At the revPBE level, the (0001) 4H-silver surface (16.3 Å thin film) shows a work function of 4.26 eV. Measurements on Ag (phase not stated) find a work function of 4.26 eV (relatively uncertain, photoemission). At the WC level, the (010) SnGe$_{4}$STe$_{4}$ surface (space group No. 8) (4.2 Å thin film) shows a computed band gap of 0.89 eV. At the r²SCAN level, the (010) YTaSi$_{2}$ surface (space group No. 26) (5.3 Å thin film) shows a work function of 3.41 eV. At the revPBE level, Pb2AlTaO6 (space group Fm-3m) shows an electron effective mass of 0.28 electron masses. At the r2SCAN+rVV10 level, neutral niobium on the tantalum site (NbTa) in MgTaNbO$_{6}$ (space group No. 113) (36-atom supercell) shows a computed widest gap near the Fermi level of 2.792 eV and a computed gap between filled and empty levels of 2.792 eV. According to r²SCAN, a substitutional selenium impurity at the nitrogen site (SeN) (site 1 of 3) in Ti$_{6}$CN$_{5}$ (space group No. 2) (1 in every 10 substituted) has a density of states within about 0.4 eV of the Fermi level of 0.402 states/eV per atom. At the MACE-MPA-0 (machine-learned potential) level, ordered Si$_{0.75}$Ge$_{0.25}$ (space group No. 115) shows an elastic Debye temperature of 460.5 K. According to r²SCAN, the (010) CuGaSSe surface (space group No. 9) (11.7 Å thin film) has a computed smallest direct gap of 1.279 eV. Measurements on bulk CuGaSSe (I-42d) find a band gap of 2.08 eV (experimental value quoted from Samanta). According to PBEsol, a substitutional selenium impurity at the antimony site (SeSb) (next to 1 Al and 3 Ga) in Ga$_{2}$AlPSb$_{2}$ (space group No. 156) (1 in every 8 substituted) has a density of states within about 0.4 eV of the Fermi level of 0.177 states/eV per atom. At the r²SCAN level, the (100) PtCu$_{2}$ surface (space group No. 139) (6.9 Å thin film) shows a density of states within about 0.2 eV of the Fermi level of 0.427 states/eV per atom. According to PBE, MnFeAs (space group No. 189) has a magnetic moment of 1.48 μB per atom. According to r2SCAN+D3(BJ), a nanosheet of 6H-cadmium iodide (space group No. 164) (1-layer-thick film) has a computed band gap of 2.89 eV. In experiments on bulk CdI2 (phase not stated), the band gap is 3.5 eV. According to WC, Co2B (space group I4/mcm) has a density of states within about 0.2 eV of the Fermi level of 1.051 states/eV per atom, a spin polarisation near the Fermi level of -49.16 % and a largest spin moment on one atom of 0.950 μB. Experimentally, Co2B (I4/mcm) has an ordered moment of 0.8 μB (tetragonal CuAl2-type, for Co). At the HSE06@PBE level, MoWSe4 (space group P-6m2) shows a computed widest gap near the Fermi level of 1.247 eV and a computed gap between filled and empty levels of 1.247 eV. Experiment gives Mo0.5W0.5Se2 (monolayer, P63/mmc) an optical gap of 1.63 eV (monolayer, 12 K, photoluminescence). At the PBE+D3(BJ) level, a sheet of InTe (space group P-6m2) (2 layers) (remark: doubtful) shows an electron effective mass of 0.12 electron masses. According to PBEsol, the (111) surface of PdSb2 (space group Pa-3) (11.2 Å film) has a density of states within about 0.4 eV of the Fermi level of 0.446 states/eV per atom. According to LDA, the (010) ScMnAu$_{4}$ surface (space group No. 12) (7.2 Å thin film) has a work function of 4.30 eV. According to SevenNet-l3i5 (machine-learned potential), Ru$_{3}$PtO$_{8}$ (space group No. 65) has a bulk modulus of 243 GPa. According to PBEsol, a nanosheet of MoSSe has an electron affinity of 4.02 eV. According to PBEsol, the (111) tellurium surface (space group No. 221) (7.3 Å thin film) (remark: doubtful) has a density of states within about 0.2 eV of the Fermi level of 0.831 states/eV per atom. At the PBEsol level, the (100) V$_{3}$B$_{4}$ surface (space group No. 71) (7.4 Å thin film) shows a work function of 4.64 eV. According to AM05, Ba$_{2}$TiRuO$_{6}$ (space group No. 123) has a density of states within about 0.4 eV of the Fermi level of 0.354 states/eV per atom, a spin polarisation near the Fermi level of 1.95 % and a largest spin moment on one atom of 0.119 μB. According to HSEsol, the (110) surface of TaP (space group I41md) (8.3 Å film) (remark: doubtful: the step to a band edge, which was taken from another method's bands, may not hold here) has a computed smallest direct gap of 0.402 eV. At the PET-OMat-S (machine-learned potential) level, a nanosheet of VPBr (space group No. 186) (1-layer-thick film) (remark: doubtful: it includes the strain energy of another functional's geometry) shows a formation energy of -0.41 eV per atom.